When ordered PbSe0.8Te0.2 (R3m) (on the lattice of Hg5Se4Te) is calculated with HSE06, the theoretical band gap is 0.33 eV.

When beryllium oxide (F-43m) (-3% biaxial strain in the (001) plane) is calculated with HSE06, the theoretical band gap is 8.50 eV. When unstrained BeO (P63mc) is measured, the band gap is 10.59 eV (ground-state structure, not zinc-blende).

We ran HSE06 on calcium pyrovanadate (C2/m) and found that its theoretical band gap is 4.74 eV. In experiments on Ca2V2O7 (P-1), the band gap is 2.67 eV (powder, UV-visible absorption edge).

We ran HSE06+D3(BJ) on Sc2SnS4 (R-3m) and found that its theoretical band gap is 0.00 eV.

We ran TASK on KNCO (R3m) and found that its theoretical band gap is 7.59 eV.

We ran N12 on In3BN2P2 (Pm) and found that its theoretical band gap is 0.00 eV.

We ran MGGAC on Hg2Zn3Se2Te3 (R3m) and found that its theoretical band gap is 0.61 eV.

When D022-Mn3Ga (I4/mmm) (-2% uniaxial strain along [001]) is calculated with PBEsol+SOC, the theoretical band gap is 0.00 eV. Experiment gives unstrained Mn3Ga (tetragonal DO22, I4/mmm) a band gap of 0 eV (a metal, no gap).

When Sr2CaBN3 (P4/mmm) is calculated with r2SCANh, the theoretical band gap is 1.76 eV.

We ran WC on MnCo3 (Pm-3m) and found that its theoretical band gap is 0.00 eV.

When AuAgSn4 (P4/mmm) is calculated with HISS, the theoretical band gap is 0.00 eV.

When SnCd3SSe3 (R3m) (at 0.5 GPa) is calculated with r²SCAN, the theoretical band gap is 0.00 eV.

We ran r2SCAN+rVV10 on Ti3Rh2Ag (P4/mmm) and found that its theoretical band gap is 0.00 eV.

When HfSiO4 (P-421m) is calculated with evGW@r2SCAN, the theoretical band gap is 5.81 eV. In the lab, HfSiO4 (amorphous) shows a band gap of 6.0 eV.

When K2Li3I5 (C2/m) is calculated with LAK, the theoretical band gap is 4.69 eV.

When SrLaNi2N2 (P-4m2) is calculated with HSE06, the theoretical band gap is 0.00 eV.

We ran SCAN on In2GaAlN4 (R3m) and found that its theoretical band gap is 0.80 eV.

When ScZrTaO6 (P42nm) is calculated with HSE06, the theoretical band gap is 4.93 eV.

We ran GW (G0W0 from HSE06) on Mg2CdZn3Te6 (P3m1) (+2.4% biaxial strain in the (0001) plane) and found that its theoretical band gap is 2.37 eV.

When RbAlPH (P63mc) is calculated with HSE06, the theoretical band gap is 2.98 eV.

We ran HSE06 on HfTaMo2 (P4/mmm) and found that its theoretical band gap is 0.00 eV.

When Ca2MgS3 (P-3m1) is calculated with PBEsol, the theoretical band gap is 2.33 eV.

When FePd2Cu (P4/mmm) (+1.5% uniaxial strain along [001]) is calculated with PBEsol, the theoretical band gap is 0.00 eV.

When Be4Si3CN8 (C2) (-1.2% uniaxial strain along [001]) is calculated with HSE06, the theoretical band gap is 4.93 eV.